ScPb2TaS6 in Fm-3m / DFT-PBEsol / average volume per atom 22.7 Å³/atom
TaMoN in P4/nmm, +1.6% uniaxial strain along [100] / DFT-PBE / average volume per atom 12.6 Å³/atom; vs measured: unstrained TaMoN (P4/nmm): volume 12.34 Å³/atom (diffraction)
KBa4Bi3O in I4/mcm / SevenNet-0 (machine-learned potential) / average volume per atom 39.9 Å³/atom; vs measured: volume 37.22 Å³/atom (293 K, diffraction)
Au3Ag2Sn in C2/m / AM05 / average volume per atom 17.8 Å³/atom
ordered Zn0.5Cd0.5Te in R3m / PBE+D3(BJ) / average volume per atom 32.4 Å³/atom
FeSn2 in Fmmm, -2% uniaxial strain along [001] / DFT-PBE / longest center-to-vertex distance in the Sn coordination polyhedron 3.497 Å / average transverse strain 0.415 %
ordered Sn0.5Ge0.5O in P4/nmm, -1.5% biaxial strain in the (001) plane / DFT (LDA) / min. optical phonon freq. at Γ (imag. as negative) 55.16 cm^-1
GaAl2P3 in Cm / PBE0@PBE / theoretical energy band gap 3.04 eV
Si7C3Ge4 in R3m, -3% biaxial strain in the (0001) plane, other dimensions held / DFT-PBE / avg. NN distance r_NN 2.089 Å / shortest bond length from Ge to its first coordination sphere 2.267 Å / longest center-to-vertex distance in the Ge coordination polyhedron 2.367 Å
Ba2LaFe3O9 in P-3m1 / revPBE / theoretical energy band gap 0.00 eV
Mo3RuNi2Si3 in P3m1, +0.5% biaxial strain in the (0001) plane / DFT-PBE / cell parameter a 3.975 Å / c-axis lattice parameter 10.06 Å / ρ 7.123 g/cm^3 / avg. NN distance r_NN 2.408 Å / shortest bond length from Ru to its first coordination sphere 2.438 Å / longest center-to-vertex distance in the Ru coordination polyhedron 2.563 Å
tetragonal PbTiO3 in P4mm, -2% biaxial strain in the (001) plane / r2SCANh / theoretical direct gap E_g,dir 3.758 eV
KAuSeO6 in P312, at 8 GPa / PBEsol+D3 / theoretical direct gap E_g,dir 1.563 eV
Na2PrTe2F in Cmmm, on the lattice of Na2ScTe2F / DFT-PBE / D(E) averaged from about 0.2 eV below to about 0.2 eV above E_F 0.981 states/eV per atom / spin polarisation in the vicinity of the Fermi level 100 % / largest local magnetic moment (spin contribution) 1.915 μ_B
ordered ReSe1.5Te0.5 in P3m1, at 4 GPa / LAK / theoretical energy band gap 0.00 eV
InBN2 in P-4m2 / DFT-PBEsol / average volume per atom 9.9 Å³/atom